DFT results

hybrid DFT (HSE06) run on monoclinic TlMgInI₂Br₄ in C2 finished: volume = 37.1 Å3/atom
PET-MAD-S 1.6 (machine-learned potential) run on tetragonal Ga₂Al₃As₅ in I4̄m2 finished: volume = 22.9 Å3/atom
DFT (r2SCAN) run on cubic HfIrCo₄ in F4̄3m finished: volume = 12.7 Å3/atom
hybrid DFT (HSE06) run on trigonal Ga₂AlAsSb₂ in P3m1, +0.75% uniaxial strain along [0001] finished: volume = 27.2 Å3/atom
r²SCAN-L run on monoclinic TaAu₅ in C2/m finished: volume = 18.1 Å3/atom
PET-OMAD-S (machine-learned potential) run on LaAgIn2 in R3m finished: volume = 24.3 Å3/atom
PET-MAD-S 1.6 (machine-learned potential) run on rhombohedral Sr₃V₂O₈ in R3̄m, -3% biaxial strain in the (10-10) plane finished: volume = 13.6 Å3/atom [measured: unstrained Sr3V2O8 (R-3m): volume 14.10 Å³/atom (diffraction)]
DFT (LDA) run on Cd3SSeTe in Imm2 finished: volume = 28.0 Å3/atom
DFT (PBEsol) run on rhombohedral TeSeO₆ in R3̄, +2.4% uniaxial strain along [0001] finished: volume = 10.7 Å3/atom
DFT (LDA) run on trigonal Ga₅AlP₄As₂ in P3m1, -1% uniaxial strain along [11-20] finished: volume = 20.7 Å3/atom
DFT (LDA) run on trigonal FeTaCSe₂ in P3m1 finished: volume = 14.9 Å3/atom
DFT (LDA) run on cubic MgScCu₄ in F4̄3m, -1% uniaxial strain along [111] finished: volume = 13.7 Å3/atom
SOGGA run on Rb2PdF5 in P4/mmm, at 2.5 GPa finished: volume = 17.3 Å3/atom
DFT (PBEsol) run on Pd8TeS in P-4 finished: volume = 15.5 Å3/atom
GFN1-xTB (tight binding) run on rhombohedral Sn₂Si₇C in R3m, -1.5% biaxial strain in the (0001) plane finished: volume = 20.8 Å3/atom
PBEsol+D3(BJ) run on monoclinic ZnSiPSb in Cc, +0.75% biaxial strain in the (001) plane finished: volume = 22.1 Å3/atom